First-principles data

compound & space group & system & theory & remark & result & lab value \\
\hline
BaMnP$_2$Rh & I$\bar{4}$m2, tetragonal & - & HISS & - & computed band gap 0.00 eV & - \\
cubic BaFeO3 & Pm-3m & In substituting for Fe, 1 in 8 & r²SCAN+rVV10 & - & substitution energy -0.07 eV & - \\
CoTiSr$_3$BaO$_8$ & #38 & - & DFT (PBEsol) & - & formation energy -2.66 eV per atom & - \\
cobalt platinum germanide CoPtGe$_4$ & #166 & $\mathrm{Ga_{Pt}}$, 1 in 4 & DFT-LDA & doubtful: it includes the strain energy of another functional's geometry & substitution energy 1.78 eV & - \\
BeZnTe2 & Cm & (010) surface, 8.2 Å film & HSE06 hybrid DFT & - & mean distance to the nearest neighbour 2.456 Å; distance between the film's outermost nuclei 6.789 Å; shortest distance between two atoms 2.371 Å & - \\
silver aluminum telluride Ag$_2$AlTe$_3$ & #9 & $\mathrm{Ag_{Al}}$ (q = 0), 36-atom cell, from the pure elements & HSE06 hybrid DFT & doubtful: it includes the strain energy of another functional's geometry & formation energy 2.34 eV & - \\
Ti$_2$NbIn intermetallic & #123 & (110) surface plane, 7.1 Å film & MS1 & doubtful: it includes the strain energy of another functional's geometry & surface energy 1.85 J/m² & - \\
La$_3$Ga intermetallic & #194 & $\mathrm{Si_{Ga}}$, 1 in 6 & MS1 & doubtful: it includes the strain energy of another functional's geometry & substitution energy 0.07 eV & - \\
CaY$_4$Rh$_5$ intermetallic & #123 & - & HSE06 hybrid DFT & doubtful: it includes the strain energy of another functional's geometry & formation energy -0.93 eV per atom & - \\
potassium lithium bromide K$_2$Li$_3$Br$_5$ & #12 & $\mathrm{Vac_{Br}}$ (q = 0) (site 2 of 3), 30-atom cell, from the pure elements & DFT (PBEsol) & - & formation energy 4.18 eV & - \\
pyrite-type MgTe$_2$ & - & - & r2SCAN meta-GGA & - & lattice constant a 7.079 Å; density 5.233 g/cm³; mean distance to the nearest neighbour 2.832 Å; shortest distance between two atoms 2.766 Å & a = 7.025 Å (diffraction) \\
iron cobalt silicide FeCoSi & #62 & - & PBEsol+SOC & - & computed band gap 0.00 eV & - \\
TaNb$_{15}$ intermetallic & #65 & $\mathrm{Vac_{Nb}}$ (q = 0) (site 5 of 7), 32-atom cell, Nb-rich & DFT (PBEsol) & - & formation energy 3.08 eV & - \\
Ge5Si & P31m & Al substituting for Si, 1 in 6 & r²SCAN+D3(BJ)-ATM & doubtful & substitution energy 0.12 eV & - \\
Ta4ZnGaC2 & P-6m2 & (11-20) surface, 7.7 Å film & HSE06 hybrid DFT & - & computed band gap 0.00 eV & - \\
Os$_4$BaSb$_{12}$ skutterudite & - & $\mathrm{Sb_{Os}}$ (q = 0), 34-atom cell & HSE06 hybrid DFT & - & density of states within about 0.4 eV of the Fermi level 0.195 states/eV per atom & - \\
osmium thallium oxide OsTlO$_3$ & #148 & - & HSE12 & - & computed band gap 0.33 eV & - \\
Li2UN2 & P-3m1 & - & PBEsol+D4 & - & density of states within about 0.2 eV of the Fermi level 0.756 states/eV per atom; spin polarisation near the Fermi level 41.15 %; largest spin moment on one atom 1.205 μB & - \\
cesium silver rhodium fluoride Cs$_2$AgRhF$_6$ & #225 & (110) surface plane, 9.3 Å film & HSE12 & - & ionization energy 6.97 eV & - \\
TiSnS2Se2 & P-3m1 & neutral Ti vacancy, 54-atom cell & HSE06+D3(BJ) & - & computed widest gap near the Fermi level 0.846 eV; computed gap between filled and empty levels 0.000 eV & - \\
strontium gold germanide Sr$_2$AuGe$_3$ & #69 & $\mathrm{Cd_{Au}}$, 1 in 4 & OFR2 & - & density of states within about 0.4 eV of the Fermi level 0.267 states/eV per atom & - \\
calcium silver zinc phosphide Ca$_3$Ag$_2$Zn$_2$P$_4$ & #164 & $\mathrm{Vac_{Zn}}$ (q = 0), 33-atom cell & TASK & - & density of states within about 0.4 eV of the Fermi level 0.229 states/eV per atom & - \\
lithium copper gallium selenide LiCuGa$_2$Se$_4$ & #121 & $\mathrm{Zn_{Ga}}$, 1 in 10 & r2SCAN meta-GGA & - & computed widest gap near the Fermi level 1.026 eV; computed gap between filled and empty levels 0.000 eV & - \\
Pt$_4$SSe$_7$ & #156 & $\mathrm{Rh_{Pt}}$ (site 4 of 4), 1 in 12 & r²SCAN+D3(BJ) & - & substitution energy -0.30 eV & - \\